Crystal & Space group & Case & Functional & Remark & V/N [Å³/atom] & experimental value \\
\hline
B2 RbBr & - & uniaxial strain ε = +0.75% along [110] & r²SCAN & - & 35.3 & unstrained RbBr (Fm-3m): volume 40.65 Å³/atom (diffraction) \\
CdZn5O6 & P3m1 & - & GGA-PBE & - & 13.1 & - \\
Ru3Co3Al2 & P-6m2 & - & DFT-LDA & doubtful & 12.0 & - \\
Pb3Si5 & #25 & biaxially strained by +1% in the (001) plane & r²SCAN & - & 27.1 & - \\
SnIn2Cu2Sb & #115 & biaxially strained by +1.5% in the (001) plane & SevenNet-0 (machine-learned potential) & - & 23.0 & - \\
Al4Cu & #68 & under an applied pressure of 7.5 GPa & GGA-PBEsol & - & 15.3 & - \\
ordered Mg0.25Zn0.75O & #38 & uniaxial strain ε = -1% along [100] & PET-OMAD-S (machine-learned potential) & - & 12.3 & - \\
TiZr2O6 & Immm & at 6 GPa & rigid-ion Morse (force field) & - & 10.5 & - \\
Bi2Cu2AsNCl2 & #160 & under an applied pressure of 1.5 GPa & rVV10 & - & 20.2 & - \\
rutile-type WO2 & - & biaxially strained by +0.8% in the (001) plane & PET-MAD-S 1.6 (machine-learned potential) & - & 11.1 & unstrained WO2 (P21/c): volume 11.09 Å³/atom (diffraction) \\
Co4Ti5Sb4 & #160 & - & GGA-PBE & - & 16.8 & - \\
IrMo & #166 & biaxially strained by +3% in the (0001) plane & SevenNet-0 (machine-learned potential) & - & 15.6 & unstrained IrMo (Pmma): volume 14.64 Å³/atom (diffraction) \\
MgSrSe2 & #166 & biaxially strained by +0.75% in the (0001) plane & GGA-PBEsol & - & 25.0 & - \\
Al5Cu3 & #25 & uniaxial strain ε = -0.75% along [001] & EAM (force field) & - & 13.4 & - \\
InLaO3 & #167 & - & MACE-MPA-0 (machine-learned potential) & - & 14.4 & InLaO3 (Pnma): volume 13.97 Å³/atom (295 K, diffraction) \\
Mo2YKO6 & #123 & - & GGA-PBEsol & - & 12.0 & - \\
β-Ge3N4 & #176 & biaxially strained by +2.4% in the (0001) plane & GGA-PBEsol & - & 13.0 & - \\
AlIn6P5As2 & #107 & - & PET-OMAD-S (machine-learned potential) & - & 20.8 & - \\
In3O4Br & #123 & - & GGA-PBE & - & 16.9 & - \\
Ta2RuN3 & P-6 & - & revPBE & - & 11.6 & - \\
cubic perovskite HgCsF3 & - & biaxially strained by -1.2% in the (001) plane & RPBE & - & 21.4 & unstrained HgCsF3 (Pm-3m): volume 19.09 Å³/atom (diffraction) \\
RuCaO2Se & #123 & under an applied pressure of 5 GPa & PET-OMat-S (machine-learned potential) & - & 15.6 & - \\
Zr2TiPb3O9 & #65 & under an applied pressure of 12 GPa & SevenNet-l3i5 (machine-learned potential) & - & 13.3 & - \\
ZB GaAs & - & - & GGA-PBEsol & - & 22.7 & volume 22.59 Å³/atom (diffraction) \\
Pb3F5Br & #36 & under an applied pressure of 4.5 GPa & MACE-MPA-0 (machine-learned potential) & - & 18.1 & - \\
FeCoB & #46 & biaxially strained by -0.8% in the (001) plane & MACE-MPA-0 (machine-learned potential) & - & 8.7 & - \\
ZnTe & #216 & biaxially strained by -2% in the (110) plane & PBEsol+D3(BJ) & - & 26.1 & unstrained ZnTe (F-43m): volume 28.22 Å³/atom (diffraction) \\
InAgO & Cmme & - & SevenNet-l3i5 (machine-learned potential) & doubtful: it relaxed to a cell whose proportions differ from the given one's by over 8% & 19.8 & - \\
BiSbSeTe2 & #12 & biaxially strained by +3% in the (100) plane & PBE+D3 & - & 33.2 & - \\
NiPt2TiSi4 & #6 & uniaxial strain ε = -2% along [010] & PET-OMat-S (machine-learned potential) & - & 14.6 & - \\
GeSi3C3Sn & #160 & - & GGA-PBEsol & - & 13.9 & - \\
PtSTe & #156 & - & DFT-LDA & - & 20.9 & - \\